DFT results

With hybrid DFT (HSE06), we obtain for Cs3MoO3F3 [R3] a unit-cell edge length a of 6.780 angstrom, a unit cell dimension c of 16.56 angstrom, a theoretical density of 4.532 g/cm3 and an average nearest-neighbor distance of 2.233 angstrom.
With DFT (r2SCAN), we obtain for PtAgF6 [R-3] (initially R-3) a unit-cell edge length a of 5.066 angstrom, a unit cell dimension c of 14.68 angstrom, a theoretical density of 6.365 g/cm3, an average nearest-neighbor distance of 1.977 angstrom and a shortest interatomic distance involving Pt of 1.935 angstrom.
Calculations on CoNiFeCu [Pmm2] with DFT (PBEsol) yield a unit-cell edge length a of 2.458 angstrom, a unit-cell parameter b of 8.039 angstrom, a unit cell dimension c of 4.370 angstrom, a theoretical density of 9.116 g/cm3, an average nearest-neighbor distance of 2.447 angstrom and a minimum distance from Cu to its nearest neighbors of 2.445 angstrom.
Calculations on B6PBi3Sb2 [P3m1] (+0.8% uniaxial deformation along [1-100]) with DFT (r2SCAN) yield a unit-cell edge length a of 3.745 angstrom, a unit cell dimension c of 18.23 angstrom, a theoretical density of 7.281 g/cm3, an average nearest-neighbor distance of 2.231 angstrom, a minimum distance from Sb to its nearest neighbors of 2.278 angstrom and a longest Sb–neighbour distance in the first coordination sphere of 2.289 angstrom.
With PBE+U, we obtain for CuPdFeF6 [P4_2nm] a unit-cell edge length a of 4.930 angstrom and a unit cell dimension c of 9.794 angstrom.
Calculations on 1T-CrS2 with rev-vdW-DF2 yield a unit-cell edge length a of 3.307 angstrom, a unit cell dimension c of 5.309 angstrom, a theoretical density of 3.833 g/cm3, an average nearest-neighbor distance of 2.339 angstrom and a shortest interatomic distance involving Cr of 2.339 angstrom.
Calculations on Y4SnPTe2 [Imma] with DFT (r2SCAN) yield a unit-cell edge length a of 8.598 angstrom, a unit-cell parameter b of 12.18 angstrom, a unit cell dimension c of 8.606 angstrom, a theoretical density of 5.607 g/cm3 and an average nearest-neighbor distance of 3.009 angstrom.
With DFT (r2SCAN), we obtain for Ti5CrMn6 [Immm] a unit-cell edge length a of 4.153 angstrom, a unit-cell parameter b of 5.870 angstrom, a unit cell dimension c of 12.41 angstrom, a theoretical density of 6.818 g/cm3, an average nearest-neighbor distance of 2.494 angstrom and a minimum distance from Mn to its nearest neighbors of 2.463 angstrom.
With DFT (PBEsol), we obtain for Fe5CoPd2Ni2 [P4/mmm] ((001) plane strained biaxially by -1%) a unit-cell edge length a of 2.572 angstrom, a unit cell dimension c of 17.73 angstrom, a theoretical density of 9.466 g/cm3, an average nearest-neighbor distance of 2.499 angstrom, a minimum distance from Fe to its nearest neighbors of 2.449 angstrom and a longest Fe–neighbour distance in the first coordination sphere of 2.649 angstrom.
With DFT (PBEsol), we obtain for Y4Co3Zn [Pmm2] ((010) plane strained biaxially by -1%) a unit-cell edge length a of 3.924 angstrom, a unit-cell parameter b of 4.022 angstrom, a unit cell dimension c of 10.15 angstrom, a theoretical density of 6.194 g/cm3, an average nearest-neighbor distance of 2.594 angstrom and a minimum distance from Y to its nearest neighbors of 2.742 angstrom.
Calculations on CrIr7 [Fm-3m] with DFT (PBEsol) yield a unit-cell edge length a of 7.619 angstrom, a theoretical density of 20.99 g/cm3, an average nearest-neighbor distance of 2.694 angstrom, a minimum distance from Cr to its nearest neighbors of 2.694 angstrom and a longest Cr–neighbour distance in the first coordination sphere of 2.694 angstrom.
Calculations on C50H60N4S2 [P-1] (at 2 gigapascals) with r²SCAN+D3(BJ) yield a unit-cell edge length a of 6.750 angstrom, a unit-cell parameter b of 7.253 angstrom, a unit cell dimension c of 19.79 angstrom, a theoretical density of 1.395 g/cm3, an average nearest-neighbor distance of 1.137 angstrom and a minimum distance from N to its nearest neighbors of 1.157 angstrom. When C50H60N4S2 (P-1) is measured, a = 7.207, b = 7.742, c = 21.258 Å (293 K, X-ray diffraction, on the paper's own axes).
With DFT (r2SCAN), we obtain for SnMoO4 [I4_1md] a unit-cell edge length a of 6.648 angstrom, a unit cell dimension c of 6.423 angstrom, a theoretical density of 6.521 g/cm3 and an average nearest-neighbor distance of 2.025 angstrom.
With DFT (PBEsol), we obtain for Pd2AgSn [P4/mmm] a unit-cell edge length a of 4.163 angstrom, a unit cell dimension c of 3.773 angstrom, a theoretical density of 11.16 g/cm3 and an average nearest-neighbor distance of 2.809 angstrom.
Calculations on LaPtIn4Ga2 [P4/mmm] with DFT (r2SCAN) yield a unit-cell edge length a of 4.591 angstrom, a unit cell dimension c of 8.683 angstrom, a theoretical density of 8.462 g/cm3, an average nearest-neighbor distance of 2.759 angstrom, a minimum distance from Ga to its nearest neighbors of 2.394 angstrom and a longest Ga–neighbour distance in the first coordination sphere of 2.394 angstrom.
With DFT (PBEsol), we obtain for FeRhNi4 [Amm2] ((001) plane strained biaxially by +2%) a unit-cell edge length a of 4.154 angstrom, a unit-cell parameter b of 7.697 angstrom, a unit cell dimension c of 4.286 angstrom, a theoretical density of 9.536 g/cm3, an average nearest-neighbor distance of 2.474 angstrom and a minimum distance from Fe to its nearest neighbors of 2.472 angstrom.
With hybrid DFT (HSE06), we obtain for Sc2Se3 [Fddd] a unit-cell edge length a of 7.728 angstrom, a unit-cell parameter b of 10.88 angstrom, a unit cell dimension c of 23.06 angstrom, a theoretical density of 4.480 g/cm3, an average nearest-neighbor distance of 2.685 angstrom and a minimum distance from Se to its nearest neighbors of 2.683 angstrom. In experiments on Sc2Se3 (Fddd), a = 7.668, b = 10.846 Å (diffraction cell quoted from ICSD 651804, on the paper's own axes) and the density is 4.55 g/cm³ (Sc2S3 type, orthorhombic, 298 K).
With HSE06+D3, we obtain for C7H4BrNS [P2_1] (at 4.5 gigapascals) a unit-cell edge length a of 3.602 angstrom, a unit-cell parameter b of 9.129 angstrom, a unit cell dimension c of 8.876 angstrom, a theoretical density of 2.445 g/cm3, an average nearest-neighbor distance of 1.251 angstrom and a minimum distance from Br to its nearest neighbors of 1.879 angstrom.
Calculations on Sr2IrO4 [I4/mmm] with DFT (r2SCAN) yield a unit-cell edge length a of 3.929 angstrom, a unit cell dimension c of 12.68 angstrom, a theoretical density of 7.323 g/cm3 and an average nearest-neighbor distance of 2.125 angstrom. Experimentally, it has a = 3.89, c = 12.92 Å (K2MgF4 type).
With r²SCAN+D3(BJ), we obtain for VWS3Se [P3m1] (at 2 gigapascals) a unit-cell edge length a of 3.186 angstrom, a unit cell dimension c of 24.01 angstrom, a theoretical density of 6.453 g/cm3, an average nearest-neighbor distance of 2.392 angstrom, a minimum distance from S to its nearest neighbors of 2.348 angstrom and a longest S–neighbour distance in the first coordination sphere of 2.396 angstrom.
With DFT (r2SCAN), we obtain for MgZnMo2N4 [P-3m1] a unit-cell edge length a of 2.902 angstrom, a unit cell dimension c of 10.83 angstrom, a theoretical density of 7.094 g/cm3 and an average nearest-neighbor distance of 2.137 angstrom.
Calculations on SrAu2Ga2 [P4/nmm] (at 2 GPa) with DFT (r2SCAN) yield a unit-cell edge length a of 4.473 angstrom, a unit cell dimension c of 10.43 angstrom, a theoretical density of 9.884 g/cm3, an average nearest-neighbor distance of 2.741 angstrom, a minimum distance from Au to its nearest neighbors of 2.547 angstrom and a longest Au–neighbour distance in the first coordination sphere of 2.611 angstrom.
Calculations on RbGeBi [P6_3mc] with DFT (r2SCAN) yield a unit-cell edge length a of 4.314 angstrom, a unit cell dimension c of 13.53 angstrom, a theoretical density of 5.591 g/cm3 and an average nearest-neighbor distance of 3.081 angstrom.
Calculations on ordered In0.5Ga0.5S0.25Se0.75 [Pm] ((001) plane strained biaxially by -1.2%) with HSE06+D3 yield a unit-cell edge length a of 6.595 angstrom, a unit-cell parameter b of 3.779 angstrom, a unit cell dimension c of 8.705 angstrom, a theoretical density of 5.043 g/cm3, an average nearest-neighbor distance of 2.449 angstrom and a minimum distance from S to its nearest neighbors of 2.358 angstrom.
With r²SCAN+rVV10, we obtain for TiSn2Pt2Se10 [P3m1] (-1.2% uniaxial deformation along [1-100]) a unit-cell edge length a of 3.712 angstrom, a unit cell dimension c of 29.25 angstrom, a theoretical density of 6.920 g/cm3, an average nearest-neighbor distance of 2.591 angstrom, a minimum distance from Sn to its nearest neighbors of 2.678 angstrom and a longest Sn–neighbour distance in the first coordination sphere of 2.695 angstrom.
With hybrid DFT (HSE06), we obtain for Mg2HfZrN4 [P2/m] (-1% biaxial strain in the (001) plane) a unit-cell edge length a of 5.381 angstrom, a unit-cell parameter b of 3.161 angstrom, a unit cell dimension c of 5.539 angstrom, a theoretical density of 7.003 g/cm3, an average nearest-neighbor distance of 2.211 angstrom and a minimum distance from Zr to its nearest neighbors of 2.198 angstrom.
Calculations on Ti4MnCu [P4/mmm] with DFT (PBEsol) yield a unit-cell edge length a of 2.949 angstrom, a unit cell dimension c of 9.942 angstrom, a theoretical density of 5.954 g/cm3 and an average nearest-neighbor distance of 2.603 angstrom.
With DFT (r2SCAN), we obtain for Nb6GeSb [Pm-3] a unit-cell edge length a of 5.218 angstrom, a theoretical density of 8.786 g/cm3 and an average nearest-neighbor distance of 2.657 angstrom.
With hybrid DFT (HSE06), we obtain for ordered AlP0.4As0.6 [I-4m2] (at 4 gigapascals) a unit-cell edge length a of 3.898 angstrom, a unit cell dimension c of 27.53 angstrom, a theoretical density of 3.348 g/cm3, an average nearest-neighbor distance of 2.381 angstrom, a minimum distance from Al to its nearest neighbors of 2.352 angstrom and a longest Al–neighbour distance in the first coordination sphere of 2.409 angstrom.
Calculations on Ge2Bi2S2Te3 [R3m] (-1.6% biaxial strain in the (0001) plane) with r²SCAN+rVV10 yield a unit-cell edge length a of 4.064 angstrom, a unit cell dimension c of 52.58 angstrom, a theoretical density of 6.691 g/cm3, an average nearest-neighbor distance of 2.814 angstrom, a minimum distance from S to its nearest neighbors of 2.547 angstrom and a longest S–neighbour distance in the first coordination sphere of 2.716 angstrom.
Calculations on ordered InP0.25Sb0.75 [R3m] with DFT (r2SCAN) yield a unit-cell edge length a of 4.524 angstrom, a unit cell dimension c of 44.39 angstrom, a theoretical density of 5.417 g/cm3, an average nearest-neighbor distance of 2.729 angstrom, a minimum distance from P to its nearest neighbors of 2.564 angstrom and a longest P–neighbour distance in the first coordination sphere of 2.704 angstrom.
With r²SCAN+D3(BJ), we obtain for C18H4Cl4As4S4 [P-1] (+3% uniaxial deformation along [001]) a unit-cell edge length a of 7.152 angstrom, a unit-cell parameter b of 8.268 angstrom, a unit cell dimension c of 10.20 angstrom, a theoretical density of 2.404 g/cm3, an average nearest-neighbor distance of 1.457 angstrom and a minimum distance from C to its nearest neighbors of 1.082 angstrom.